First-principles data

[HSEsol] Au5RbFr4 (space group #83): magnetic moment = 0.0 μ_B/atom
[DFT (PBE)] AlSc2Si2 (space group #127): volume per atom = 17 Å³/atom
[DFT (PBE)] Sn3InFe2 (space group #42): volume per atom = 19 Å³/atom
[vdW-DF3-opt2] TcOCl2F (space group Immm): volume per atom = 20 Å³/atom
[r2SCAN meta-GGA] PtPdFe (space group #44): magnetic moment = 1.3 μ_B/atom
[HSE06 hybrid DFT] NbI2Br2 (space group #71): calculated electronic band gap = 1.7 eV
[r²SCAN+U fit to orders] lithium manganese(III) oxide (space group #88), transition: Néel: Curie–Weiss temperature Θ_CW from exchange parameters fitted to magnetic orderings = -110 K, magnon bandwidth from energy mapping = 19 meV, magnon velocity v_m by energy-mapping analysis = 5.3 km/s
[r2SCAN meta-GGA] MoNbGaO7 (space group #160): enthalpy of formation = -2.3 eV atom⁻¹
[HSE06 hybrid DFT] MgPbBaF6 (space group #107): calculated direct gap E_g^dir = 6.53 eV
[r2SCAN meta-GGA] Be5Pd (space group #216): enthalpy of formation = -0.3 eV atom⁻¹
[r²SCAN+rVV10] CsTaSe3 (space group Cmc21): magnetic moment = 0.0 μ_B/atom
[r²SCAN+rVV10] Al3AgTe5 (space group #81): enthalpy of formation = -0.4 eV atom⁻¹
[r2SCAN meta-GGA] LiHo(CN2)2 (space group C2/m): enthalpy of formation = -0.9 eV atom⁻¹
[r2SCAN meta-GGA] zinc hydroxide (space group #36): volume per atom = 8 Å³/atom; vs experimental value: Zn(OH)2 (P212121): volume 10.72 Å³/atom (298 K, diffraction)
[r2SCAN meta-GGA] BiXeBr3 (space group #214): volume per atom = 42 Å³/atom
[DFT (PBE)] Ta3Ca2AgO10 (space group #123): enthalpy of formation = -2.6 eV atom⁻¹
[r2SCAN meta-GGA] uranium trioxide (space group #19): magnetic moment = 0.0 μ_B/atom
[r2SCAN meta-GGA] TlNbC3N3 (space group #164): highest magnetic moment on any atom = 0.48 μB, volume magnetization μ_0M = 0.00 T, energy by which FM order is favored over the best competing order = -57 meV per magnetic atom
[r2SCAN meta-GGA] VPS (space group Pmn21): enthalpy of formation = -0.7 eV atom⁻¹
[r2SCAN meta-GGA] sodium bismuth fluoride (space group #143): volume per atom = 13 Å³/atom
[r²SCAN+U] TlFeS2O8 (space group #148): highest magnetic moment on any atom = 4.07 μB, volume magnetization μ_0M = 0.00 T, energy by which FM order is favored over the best competing order = -4 meV per magnetic atom
[r2SCAN meta-GGA] Pb3Ni2Ca12 (space group #139): volume per atom = 31 Å³/atom
[r2SCAN meta-GGA] Mo3KS3 (space group #176): ρ = 4.68 g/cc, energy above the convex hull of competing phases = -85 meV/atom, E_coh = 4.75 eV atom⁻¹
[r²SCAN+rVV10] AuCuRb2I6 (space group #12): magnetic moment = 0.0 μ_B/atom